1. CdSnO3 (cadmium tin oxide) (R3c), (11-20)-oriented surface, 8.3 Å film: HISS+SOC calculated smallest direct gap 3.082 eV [observed: bulk CdSnO3 (Pnma): optical gap 3.0 eV (at an unstated temperature)]
2. InAl3As4 (indium aluminum arsenide) (P3m1), (11-20)-oriented surface, 10.2 Å film: HLE16 calculated smallest direct gap 1.971 eV
3. UPb2TeO8 (P21/c), (001) surface, 7.9 Å film: HISS calculated smallest direct gap 4.459 eV
4. Ca2LaBiO6 (calcium lanthanum bismuth oxide) (R-3): r2SCAN+D3(BJ)-ATM calculated smallest direct gap 3.215 eV